{"formula": "SrCd2P2", "sg": "P-3m1", "case": "on the lattice of CaCd2P2", "xc": "HSE06", "computed lowest direct bandgap [eV]": 1.666, "lab value": "SrCd2P2 (P-3m1): band gap = 1.29 eV (a direct gap, at 298 K, by photoluminescence, on a powder)"}
{"formula": "CoSn", "sg": "P6_3/mmc", "xc": "rVV10", "formation energy [eV atom⁻¹]": 0.02, "lab value": "CoSn (P6/mmm): formation enthalpy = -7 kcal/mol, or -0.152 eV/atom (298 K)"}